Calculated properties

Compound	Space group	System	expt.	Method	Remark	Result
FrRhF6	R-3	-	-	r²SCAN	-	total magnetic moment per atom 0.2 μ_B/atom
HfZrO4	Pmn21, #31	-	-	r²SCAN	-	E_f -3.8 eV atom⁻¹
Zn3V2O8	Cmce, #64	-	band gap = 2.96 eV (powder, UV-vis absorption edge with integrating sphere)	HSE06	-	theoretical largest energy gap near the Fermi level 4.327 eV; theoretical ε(lowest unoccupied) − ε(highest occupied) 4.327 eV
MnBi2S4	I41/amd	-	-	rMS-RPBEl	-	largest atomic spin magnetic moment 4.212 Bohr magnetons
FeNi5P	P4/mmm, #123	-	-	GAM	-	N(E) within ~0.4 eV of E_F 0.551 states/eV per atom; spin polarization near E_F -34.11 %; largest atomic spin magnetic moment 3.249 Bohr magnetons
Rb2K2OBr2	I4/mmm	neutral O vacancy, 35-atom cell, from the pure elements	-	SevenNet-0 (machine-learned potential)	-	formation enthalpy 2.5 eV
Sc6IrCo5(010) surface	Cmmm, #65	13.1 Å thick film	-	r²SCAN	-	surface energy per unit area 1.9 J m⁻²
AgIn2SbTe2(010) surface	Cmc21, #36	11.8 Å thick film	-	PBEsol	-	surface energy per unit area 0.2 J m⁻²
Ca3InN3	Cmcm	(001) surface, 7.5 Å film	-	HSE06	-	VBM depth below vacuum 4.0 eV
Sr2Ir2InSi	P4mm	-	-	BEEF-vdW	-	N(E) within ~0.4 eV of E_F 0.494 states/eV per atom
ScBiSe3(010) surface	P21/m, #11	7.9 Å thick film	-	PBEsol	-	EA 4.4 eV
In3P2As	Pmm2, #25	V_P (q = 0) center (site 1 of 3), supercell size: 24 atoms	-	r²SCAN	-	average outward relaxation of the first-neighbor shell around the defect -0.231 Å; maximum host-atom displacement 0.257 Å
Cd2Hg2SSe3	R3m	Br substituting for Se (next to 3 Cd and 1 Hg), 1 in 12	-	HSE06	-	theoretical largest energy gap near the Fermi level 0.288 eV; theoretical ε(lowest unoccupied) − ε(highest occupied) 0.000 eV
orthorhombic BaSi2	Pnma, #62	Se_Si center (site 3 of 3), 1-in-16 replacement	undoped BaSi2 (Pnma): band gap = 1.3 eV	HSE06	-	theoretical largest energy gap near the Fermi level 0.946 eV; theoretical ε(lowest unoccupied) − ε(highest occupied) 0.946 eV
TaVCrC2	R3m, #160	-	-	PET-OMat-S (machine-learned potential)	-	mean atomic volume 11 Å³/atom
Sc4Ag2InAl(10-10) surface	R-3m, #166	4.2 Å thick film	-	r²SCAN	-	theoretical energy band gap 0.0 eV
Sr2MnO3F	P4/nmm, #129	-	-	PBEsol+DMFT	not the ground state	largest local d moment surviving at long times in the paramagnet 3.846 Bohr magnetons; max. d-shell μ_inst 3.930 Bohr magnetons
Sr3Ga4(010) surface	Immm, #71	4.7 Å thick film	-	PBEsol	-	surface energy per unit area 0.7 J m⁻²
ScMnFeB2	I-4m2	-	-	PBEsol	-	C13 112.8 GPa; C33 420.9 GPa; C44 149.2 GPa; largest atomic spin magnetic moment 1.460 Bohr magnetons; polycrystalline Poisson's ratio ν (Hill average) 0.349
TiSi3C4	P3m1, #156	Ta_Ti center (site 2 of 2), 12.5% Ta doping	-	DD-r2SCANH	-	theoretical largest energy gap near the Fermi level 0.819 eV; theoretical ε(lowest unoccupied) − ε(highest occupied) 0.000 eV; net magnetic moment of the simulation cell (spin only) 1 Bohr magnetons; largest atomic spin magnetic moment 0.149 Bohr magnetons
Pb2TiSnO6	I4mm, #107	-	-	PBEsol	-	one-third of the trace of the high-frequency dielectric tensor 6.835; orientationally averaged refractive index in the long-wavelength limit 2.614; linear birefringence (e-ray index minus o-ray index) -0.036
Zr2Pt3Si4	Cmce, #64	-	-	LDA	-	N(E) within ~0.4 eV of E_F 0.358 states/eV per atom
ZrRh2Cu	P4/mmm	neutral Rh vacancy, 32-atom cell, from the pure elements	-	PBEsol	-	formation enthalpy 1.8 eV
CuCd6InO8	P-42m	neutral O vacancy (next to 3 Cd and 1 In), 32-atom cell	-	BLYP	-	N(E) within ~0.4 eV of E_F 0.408 states/eV per atom; spin polarization near E_F -7.66 %; net magnetic moment of the simulation cell (spin only) 0.160 Bohr magnetons; largest atomic spin magnetic moment 0.109 Bohr magnetons